Simulation summary

Within PBEsol+DMFT, tetragonal MgNbFeCo intermetallic (space group P4/mmm, no. 123) (2 + 2 superlattice) is found to have a calculated band gap of 0.00 eV. rhombohedral sodium tantalum oxide NaTaO₃ (space group R3c, no. 161) was studied in SCAN, where its formation energy equals -2.92 eV per atom. In the lab, NaTaO3 (orthorhombic perovskite, Pnma) shows a formation enthalpy of -1378 kJ/mol (powder, 298 K, oxide melt solution calorimetry with thermochemical cycle). hcp Y (space group P6₃/mmc, no. 194) was studied in DFT (PBEsol), where its volume equals 31.4 Å³ per atom. Experimentally, it has a volume of 33.79 Å³/atom (diffraction). Within r2SCAN meta-GGA, tetragonal Ta₂Co intermetallic (space group I4/mcm, no. 140) is found to have a volume of 15.3 Å³ per atom. When Ta2Co (I4/mcm) is measured, the volume is 15.49 Å³/atom (diffraction). tetragonal Hf₂RuRh intermetallic (space group P4/mmm, no. 123) (2 + 2 superlattice) was studied in MS-PBEl (remark: doubtful: it includes the strain energy of another functional's geometry), where its formation energy equals -0.86 eV per atom. Within r2SCAN meta-GGA, CoNiSi2 (space group P21/m) (1 + 1 superlattice) is found to have a density of states within about 0.4 eV of the Fermi level of 0.323 states/eV per atom. monoclinic niobium molybdenum arsenide NbMoAs₄ (space group P2/c, no. 13) (2 + 2 superlattice) was studied in PBEsol+DMFT, where its largest lasting moment of a d shell in the paramagnet equals 0.120 μB, its largest instantaneous moment of a d shell equals 1.755 μB and its mass enhancement of the quasiparticles equals 1.101. orthorhombic palladium silver antimonide Pd₃Ag₂Sb (space group Cmmm, no. 65) was studied in r2SCAN+SOC, where its calculated band gap equals 0.00 eV. trigonal Ru₃Co₂Cu intermetallic (space group P3m1, no. 156) was studied in DFT (PBEsol), where its calculated band gap equals 0.00 eV. Within DFT (PBEsol), tetragonal LiPdCu₆ intermetallic (space group P4/mmm, no. 123) (1 + 1 superlattice) is found to have an elastic Debye temperature of 367.0 K. Within optPBE-vdW, an ultrathin sheet of InSb₂Te₄ (remark: doubtful) is found to have a density of states within about 0.2 eV of the Fermi level of 0.583 states/eV per atom. Within HISS, an ultrathin sheet of tin mercury selenide SnHgSe₂ is found to have a calculated smallest direct gap of 0.982 eV. Within HSE06+BSE, a sheet of LuOBr (remark: doubtful) is found to have a binding energy of the lowest direct exciton of 0.965 eV and an energy of the lowest bright exciton of 4.503 eV. CaIrO3-type MgSiO₃ was studied in r2SCAN meta-GGA, where its lattice constant a equals 2.684 Å, its lattice constant b equals 9.080 Å, its lattice constant c equals 6.650 Å, its density equals 4.114 g/cm³, its mean distance to the nearest neighbour equals 1.843 Å and its mean distance from Si to its 6 nearest neighbours equals 1.800 Å. When MgSiO3 (enstatite, Pbca) is measured, the density is 3.21 g/cm³ (specific gravity). Within r2SCAN meta-GGA, orthorhombic chromium vanadium carbide CrV₂C (space group Cmcm, no. 63) is found to have a density of 6.679 g/cm³, a mean distance to the nearest neighbour of 2.148 Å, a lattice constant a of 2.914 Å, a lattice constant b of 8.306 Å, a lattice constant c of 6.817 Å and a mean distance from Cr to its 15 nearest neighbours of 2.622 Å. Within PET-OMat-S (machine-learned potential), tetragonal LaAg₂AlIn intermetallic (space group I4mm, no. 107) (1 + 1 superlattice) is found to have a shear modulus (Hill average) of 17.56 GPa, a Young's modulus (Hill average) of 48.43 GPa, a highest zone-centre vibration of the computed cell of 276.3 cm⁻¹, a Poisson's ratio (Hill average) of 0.379, a longitudinal speed of sound in a polycrystal of 3.573 km/s and a transverse speed of sound in a polycrystal of 1.578 km/s.